Computed values

crystal, symmetry, system, functional, result, measured
ZrSrN2, P4/nmm, -, r2SCAN+rVV10, average volume per atom 16.9 Å3/atom, -
BiK3O4, Pmn21, -, r2SCAN+rVV10, density 3.64 g cm⁻³; atomization energy per atom 3.50 eV/atom, -
AgCs2GeCl5, Ima2, -, r²SCAN, conduction-band effective mass 0.84 m_0, -
NaSiBO4, P63, -, "r2SCAN, of the electrons alone, at long wavelengths", birefringence 0.007; refractive index 1.595, NaSiBO4 (isometric): refractive index = 1.572 (at 589 nm)
PtBaH4, P21/c, -, r2SCAN+rVV10, average volume per atom 13.9 Å3/atom, -
GaAsO4 (gallium(III) arsenate), P-43n, gap: G0W0, the Bethe-Salpeter equation (on r2SCAN's bands), BSE binding energy of the lowest singlet exciton 1.522 eV; first bright exciton energy above S1 652 meV; energy of the first non-dark singlet exciton relative to the lowest singlet 4 meV; total oscillator strength per unit volume of the lowest-energy bright exciton 2.88 per nm³; lowest bright exciton oscillator strength for optimally polarised light 2.9 per nm³; exciton singlet–triplet splitting 423.3 meV, -
Cs2NaAsO4, P21/m, -, HSE, computed minimum vertical gap between the valence and conduction bands 5.63 eV, -
orthorhombic MgSiN2, Pna21, -, "r2SCAN, of the electrons alone, at long wavelengths", refractive index 2.019; birefringence 0.030, -
AlBeThC2, P3m1, "wavelength: 633, thickness: 10", "r2SCAN, from the optical spectrum", plasma frequency of the conduction electrons 4.20 eV, -
Ca2ZnWN4, I-4, -, r²SCAN, E_form -0.94 eV/atom, -
Li2ZnTi3O8, R3m, -, HSE, computed band gap 4.08 eV, -
Nb3Be2B2, Immm, -, PBEsol with the coupling to phonons, Sommerfeld coefficient 7.26 mJ/(mol K²), -
Ba(BF4)2 (barium tetrafluoroborate), C2/m, -, r2SCAN+rVV10, average volume per atom 12.3 Å3/atom, "volume = 12.61 Å³/atom (200 K, diffraction)"
Li3VS4, I-42m, -, r²SCAN, low-frequency dielectric constant 8.7, -
Cd2PI, Pmc21, -, r²SCAN, net spin moment 0.00 μ_B/atom, -
BiMgRb, P4/nmm, -, r2SCAN+rVV10, net spin moment 0.00 μ_B/atom, -